Crystal & Space group & System & Theory & Remark & Calculated smallest valence-to-conduction band gap at the same k-point [eV] & measured \\
\hline
C₆N₆O₃ & P6₃/m & under 2 GPa pressure & DD-r²SCANH & - & 4.595 & - \\
chalcopyrite ZnSnAs2 & I-42d & -1.6% uniaxial strain along [001] & evGW0@r²SCAN & - & 0.621 & unstrained ZnSnAs2 (I-42d): band gap = 0.7 eV \\
ordered Al₀.₁₂₅In₀.₇₅Ga₀.₁₂₅N & P3m1 & same cell size and shape as ScIn₆GaN₈ & HSE06 & - & 1.000 & - \\
Al3GaSb2Bi2 & Fmm2 & -1% uniaxial strain along [010] & HLE16 & doubtful: the gap is so narrow that the bands may be crossed or inverted & 0.073 & - \\
ordered GaSb₀.₇₅P₀.₂₅ & P4̄3m & - & HSE06 & - & 0.837 & - \\
2H-AgAlO₂ & - & +2% biaxial strain parallel to (0001), zero out-of-plane strain & r²SCAN0 & - & 5.181 & - \\
AlN & F-43m & +2% biaxial strain in the (001) plane & TM & - & 3.996 & AlN (F-43m): smallest direct gap = 5.93 eV (film, spectroscopic ellipsometry) \\
baddeleyite-type TiO₂ & P2₁/c & +4.5% [100]/[010] shear strain & DD-r²SCANH & - & 4.086 & unstrained TiO2 (anatase, I41/amd): smallest direct gap = 3.5 eV \\
Al₃BNP₃ & Cm & under 4 GPa pressure & LDA & doubtful: the gap is so narrow that the bands may be crossed or inverted & 0.163 & - \\
Ca₂AuSb & Fm3̄m & - & HSE06 & - & 0.357 & - \\
ScAl3N4 & P3m1 & -3% biaxial strain in the (0001) plane & HSE06 & - & 4.098 & - \\
Ba₃Ga₂WO₉ & P3̄m1 & - & HSE06 & - & 4.067 & - \\
Tl₃VSe₄ & I4̄3m & ε_biax = +1.5% in the (111) plane & mBJ & - & 1.762 & - \\
CaSc2ZrO6 & R-3 & - & HSE06 & - & 6.098 & - \\
ordered CdS₀.₄Se₀.₆ & R3m & ε_biax = -0.5% in the (0001) plane & r²SCANh & - & 1.591 & - \\
Mg2ZnAs2 & P3m1 & - & PBEsol & - & 0.617 & - \\